First-principles data

orthorhombic intermetallic Cs2AuBi in Pmma by r2SCAN+rVV10 → net spin moment 0.0 μB/atom
CuRhTeSe3 in P21 by r2SCAN → volume per atom 20 Å³/atom
trigonal cesium molybdenum fluoride (Cs2MoF6) in P-3m1 by r2SCAN+U → heat of formation -3.0 eV/atom
trigonal Al2 Be3 C8 Si5 in P3m1 by LDA → theoretical energy gap 0.7 eV
elpasolite Cs2KCuF6 by a test of r2SCAN's magnetic order (no splitting calculated) → average altermagnetic splitting ⟨ΔE⟩ from HSE06 0.000 eV
rhombohedral C2 Cs1 N3 in R3 by HSE06 → theoretical energy gap 3.5 eV
Y2CoCH2 in Immm by r2SCAN → theoretical density 5.18 g/cm3, energy relative to competing phases -36 meV/atom, atomisation energy per atom 4.83 eV/atom, DOS at EF 0.16 per eV per atom
FeReO4 in Immm by r2SCAN → volume per atom 11 Å³/atom
tetragonal B2 Be1 F8 in P4/ncc by DD-r2SCANH → theoretical energy gap 15.9 eV
cubic nickel chloride (NiCl2) in Fd-3m by PBE → net spin moment 0.7 μB/atom
tetragonal Ba2 Cu1 Ga1 Mn2 P4 in P42/nmc by r2SCAN → theoretical density 5.11 g/cm3, energy relative to competing phases 23 meV/atom, atomisation energy per atom 3.96 eV/atom, DOS at EF 0.05 per eV per atom
tetragonal radium lanthanum bismuth oxide (Ra2LaBiO6) in I4/m by r2SCAN → theoretical density 8.45 g/cm3, energy relative to competing phases -100 meV/atom, atomisation energy per atom 5.17 eV/atom
tetragonal lithium thallium fluoride (LiTlF4) in I41/a by r2SCAN → theoretical density 6.76 g/cm3, energy relative to competing phases -35 meV/atom, atomisation energy per atom 3.63 eV/atom
triclinic Cl7 Hf1 Nb1 S1 in P-1 by r2SCAN+rVV10 → theoretical density 3.52 g/cm3, atomisation energy per atom 4.36 eV/atom
monoclinic Fe1 H2 Mn1 O4 in P21 by r2SCAN → theoretical energy gap 0.9 eV
monoclinic CoCl2·2H2O in C2/m by r2SCAN+rVV10 → theoretical density 2.63 g/cm3, energy relative to competing phases 1 meV/atom, atomisation energy per atom 3.60 eV/atom [lab value: density 2.477 g/cm³ (298 K)]
tetragonal Br1 N1 Zn2 in I-42d by HSE06 → theoretical energy gap 3.0 eV [lab value: Br1 N1 Zn2 (Pna21): band gap 3.28 eV]
monoclinic Cl1 I2 Si1 in C2/m by rev-vdW-DF2 → theoretical direct gap Eg^dir 3.07 eV
Hg3O2I in C2/m by r2SCAN+D4 → theoretical density 9.05 g/cm3, energy relative to competing phases 45 meV/atom
orthorhombic zirconium nickel hydride (ZrNiH3) in Cmcm by derived from r2SCAN and from the RPA on formation and cohesion (on PBE's orbitals) → RPA correction to the formation energy 0.09 eV/atom
RbHgF3 in P4/mmm by r2SCAN → net spin moment 0.0 μB/atom
cubic Cl3 P1 Sr3 in Pm-3m, start: r²SCAN by G0W0@r2SCAN → minimum direct G0W0 band gap (r2SCAN starting point) 3.44 eV, difference between the direct and fundamental band gaps (G0W0 from r2SCAN) 0.00 eV
LiZn2AlTe4 in I-4 by HSEsol → heat of formation -0.7 eV/atom
monoclinic intermetallic Ti15Ga2Sn3 in Cm by PBE → heat of formation -0.3 eV/atom